According to r2SCAN-L, zinc monoselenide (R3m starting geometry) has a mean atomic volume of 23 Å³/atom. Measurements on it find a volume of 22.76 Å³/atom (diffraction).
At the PET-OMAD-S (machine-learned potential) level, caesium bismuth telluride (C2/m, monoclinic) ((100) in-plane biaxial strain of +2%) shows a mean atomic volume of 37 Å³/atom. In experiments on unstrained CsBi4Te6 (C2/m), the volume is 36.49 Å³/atom (293 K, diffraction).
At the r2SCAN+D3(BJ) level, zinc aluminum sulfide (P-3m1, trigonal) shows a mean atomic volume of 20 Å³/atom. Measurements on ZnAl2S4 (Fd-3m) find a volume of 17.88 Å³/atom (diffraction).
According to DFT-PBEsol, ScTlRb2Cl6 (P4/mmm, tetragonal) has a mean atomic volume of 32 Å³/atom.
At the rVV10 level, C4H10NO5Re (Pca21, orthorhombic) (under 0.5 GPa pressure) shows a mean atomic volume of 9 Å³/atom. Measurements on C4H10NO5Re (Pca21) at ambient pressure find a volume of 9.40 Å³/atom (100 K, diffraction).
At the hybrid DFT (HSE06) level, Zn3NbAu4 (P4/mmm) shows a mean atomic volume of 16 Å³/atom.
According to CHGNet 0.3.0 (machine-learned potential), Ba3Cu2O5 (Immm) has a mean atomic volume of 17 Å³/atom.
According to MACE-MPA-0 (machine-learned potential), TiCoAl2 (P4/mmm) has a mean atomic volume of 14 Å³/atom.
At the SevenNet-0 (machine-learned potential) level, Cs2AgInCl6 double perovskite (Fm-3m) shows a mean atomic volume of 31 Å³/atom. In experiments on it, the volume is 28.68 Å³/atom (213 K, diffraction).
At the DFT-PBEsol level, K2TeI6 (I4/m) shows a mean atomic volume of 41 Å³/atom.
According to DFT-PBEsol, Cd5Hg3S8 (P3m1) (-1.6% biaxial strain in the (11-20) plane) has a mean atomic volume of 25 Å³/atom.
According to DFT (r2SCAN), Pt5Al7 (Amm2) has a mean atomic volume of 15 Å³/atom.
At the DFT-PBEsol level, InPd6Sb (P4/mmm, tetragonal) shows a mean atomic volume of 16 Å³/atom.
According to rev-vdW-DF2, CdSbO2F (P21/m, monoclinic) has a mean atomic volume of 16 Å³/atom.
According to MACE-MPA-0 (machine-learned potential), MoNbC2 (P-6m2, hexagonal) has a mean atomic volume of 11 Å³/atom.
At the vdW-DF-cx level, Hf3ZrO8 (I-42m) (+2% biaxial strain in the (001) plane) shows a mean atomic volume of 11 Å³/atom.
According to PET-OMAD-S (machine-learned potential), barium difluoride (P4/nmm, tetragonal) has a mean atomic volume of 18 Å³/atom. Experiment gives BaF2 (Fm-3m) a volume of 19.86 Å³/atom (diffraction).
According to hybrid DFT (HSE06), La8Sb3As2S3 (C2/m, monoclinic) (uniaxial strain ∥ [001]: -0.5%) has a mean atomic volume of 30 Å³/atom.
According to r2SCAN+rVV10, Cd2PbSnBr4I4 (P-1, triclinic) ((100) in-plane biaxial strain of +2.25%) has a mean atomic volume of 37 Å³/atom.
According to vdW-DF2, BiZrSc (I4/mmm, tetragonal) has a mean atomic volume of 26 Å³/atom.
At the DFT-PBEsol level, zircon scandium orthovanadate shows a mean atomic volume of 12 Å³/atom. In experiments on it, the volume is 11.79 Å³/atom (296 K, diffraction).
According to DFT (r2SCAN), ordered Sn0.5Ge0.5 (C2/m, monoclinic) has a mean atomic volume of 29 Å³/atom.
At the DFT-PBEsol level, CuAl (R-3m) shows a mean atomic volume of 13 Å³/atom. When CuAl (C2/m) is measured, the volume is 14.03 Å³/atom (diffraction).
At the DFT (r2SCAN) level, Rh5Pt (Cmmm) shows a mean atomic volume of 14 Å³/atom.
According to PET-OMAD-S (machine-learned potential), β-Y2NCl3 (uniaxial strain ∥ [010]: -1.2%) has a mean atomic volume of 22 Å³/atom. In the lab, unstrained Y2NCl3 (C2/m) shows a volume of 21.86 Å³/atom (diffraction).
According to MACE-MPA-0 (machine-learned potential), In3GaN4 (P3m1) has a mean atomic volume of 15 Å³/atom.
According to PET-OMAD-S (machine-learned potential), PbCu2SeS2 (Cc, monoclinic) has a mean atomic volume of 22 Å³/atom.
At the MS0 level, BiPbAu (P3m1, trigonal) ((0001) in-plane biaxial strain of -1%) shows a mean atomic volume of 28 Å³/atom.
At the DFT (r2SCAN) level, CuAg7 (P4/mmm, tetragonal) ((110) in-plane biaxial strain of -2%) shows a mean atomic volume of 16 Å³/atom.
At the DFT (r2SCAN) level, ordered Sn0.25Ge0.75 (R3m, rhombohedral) (under 1.5 GPa pressure) shows a mean atomic volume of 25 Å³/atom.
At the HSE06+D3(BJ) level, C4H3N3 (Pc, monoclinic) (under 3 GPa pressure) shows a mean atomic volume of 9 Å³/atom. In experiments on C4H3N3 (Pc) at ambient pressure, the volume is 10.74 Å³/atom (158 K, diffraction).
According to HSE06+D3, C6H3I2NSe3 (P-1) (+3% uniaxial strain along [010]) has a mean atomic volume of 20 Å³/atom.